Calculated properties

Formula & Symmetry & Case & Theory & Remark & Result & experiment \\
\hline
VSnS$_2$Se$_2$ & #12 & - & r2SCAN+rVV10 & - & volume 22.1 Å³ per atom & - \\
As$_4$S$_3$Te$_3$ & - & 2D form & PBEsol & doubtful & electron affinity 5.04 eV & - \\
6H hexagonal perovskite Ba$_3$SrTa$_2$O$_9$ & - & pressurized to 6 GPa & B3PW91 & - & computed band gap 6.00 eV & - \\
Fe14AlSn & Cmmm & -1% biaxial strain in the (010) plane & CHGNet 0.3.0 (machine-learned potential) & - & energy relative to the unstrained cell 1.765 meV/atom; mean in-plane stress, positive in tension -2.403 GPa & - \\
HgSn$_2$Zn$_3$O$_6$ & #99 & - & r2SCAN+rVV10 & - & energy of formation -1.05 eV per atom & - \\
In$_2$CuSn & #225 & pressurized to 4 GPa & rSCAN & - & volume 21.4 Å³ per atom & - \\
Rb$_2$SBr$_4$ & #139 & - & r2SCAN & - & energy of formation -1.23 eV per atom & - \\
TaB & Pnma & - & PET-MAD-S 1.6 (machine-learned potential) & - & volume 11.2 Å³ per atom & TaB (Cmcm): volume 11.21 Å³/atom (diffraction) \\